monoclinic Cr₂TaZrC₄ (P2/m, monoclinic), in the unit cell of Cr₂TaNbC₄ by r²SCAN => net spin moment 0.53 μ_B/atom
Pt5Ni (P4/mmm), spins ferromagnetic by HSE (remark: doubtful) => net spin moment 0.58 μ_B/atom
Ba4NiAgO8 (Cmmm), +2% uniaxial strain along [100] by r2SCAN-L => net spin moment 0.05 μ_B/atom
tetragonal VCrPt₆ (P4/mmm, tetragonal), -0.75% equibiaxial strain in (001) by HSE (remark: doubtful: the cells may be in different spin or electronic states, so their differences needn't come from the stated change) => net spin moment 0.57 μ_B/atom
rutile VO2 (P42/mnm), spins parallel by BEEF-vdW => net spin moment 0.33 μ_B/atom
tetragonal Hf₂MnPt₉ (P4/mmm, tetragonal) by BEEF-vdW => net spin moment 0.38 μ_B/atom
KRuBi2O6 (R3) by AM05 => net spin moment 0.10 μ_B/atom
AlB2-type chromium diboride, ε_biax = +2% in the (0001) plane, all other strains zero by HSEsol => net spin moment 0.77 μ_B/atom
Co3Si (Fm-3m) by r²SCAN => net spin moment 1.06 μ_B/atom
rhombohedral W₆Fe₇ (R-3m, rhombohedral) by DFT-LDA => net spin moment 0.28 μ_B/atom
tetragonal CaNiO₂ (P4/mmm, tetragonal) by SCAN => net spin moment 0.13 μ_B/atom
trigonal Ba₂FeIrO₆ (P-3m1, trigonal) by r²SCAN => net spin moment 0.07 μ_B/atom
monoclinic OsS₂Cl₁₂ (C2/m, monoclinic), in the unit cell of OsS₂Br₁₂ by r2SCAN+rVV10 => net spin moment 0.13 μ_B/atom
monoclinic Mn₄P₃ (C2/m, monoclinic), in the unit cell of Mn₄As₃ by HISS => net spin moment 2.11 μ_B/atom
CrCoPt6 (P4mm), -2% biaxial strain in the (001) plane by r²SCAN => net spin moment 0.00 μ_B/atom
MnCoB2 (Pmc21), at 6 GPa by DFT-LDA => net spin moment 0.42 μ_B/atom [expt.: Co0.5Mn0.5B (alloy, Pnma) at ambient pressure: saturation moment per atom = 0.4245 μB (VSM)]
RbFeF6 (R-3m), spins up-up-down by EV93 => net spin moment 0.12 μ_B/atom
Mg6FeCoC8 (P-1) by HSE => net spin moment 0.19 μ_B/atom
orthorhombic MgVO₃ (Cmcm, orthorhombic), ε_biax = -3% in the (010) plane, all other strains zero by LDA+U => net spin moment 0.20 μ_B/atom
Mn3Pt (Pm-3n), spins up-up-down by GGA-PBEsol => net spin moment 0.32 μ_B/atom
U2N3I3 (Pm) by r2SCAN+rVV10 => net spin moment 0.03 μ_B/atom
TbFe4Au (F-43m) by PBEsol+SOC => net spin moment 2.51 μ_B/atom
monoclinic Fe₂Co₅Ni₅ (C2/m, monoclinic), ε_biax = +1% in the (010) plane, all other strains zero by r²SCAN => net spin moment 1.54 μ_B/atom
trigonal TiMnTe₄ (P-3m1, trigonal) by HSE => net spin moment 0.54 μ_B/atom
TaRuCoGa (F-43m), +2% biaxial strain in the (111) plane, other dimensions held by LDA (VWN) => net spin moment 0.20 μ_B/atom
monoclinic Fe₂Pt₃Pd₂ (C2/m, monoclinic), parallel spin alignment by SCAN+rVV10 => net spin moment 1.11 μ_B/atom
hexagonal neptunium tribromide (NpBr₃) (P6₃/m, hexagonal) by HSE03 => net spin moment 1.00 μ_B/atom
tetragonal TaMoCo₅Cu (P4/mmm, tetragonal) by r²SCAN => net spin moment 0.12 μ_B/atom
tetragonal Mn₃Fe₃Pt₂Ni₂ (P4mm, tetragonal), under 1.5 GPa pressure by HSE => net spin moment 2.28 μ_B/atom
IrPtNiGa (P4/nmm) by HSE => net spin moment 0.40 μ_B/atom
orthorhombic FeCo₅ (Cmmm, orthorhombic) by GGA-PBEsol => net spin moment 1.74 μ_B/atom
Zr2CrMnCo2 (Cmcm), +3% biaxial strain in the (100) plane by GGA-PBEsol (remark: doubtful) => net spin moment 0.12 μ_B/atom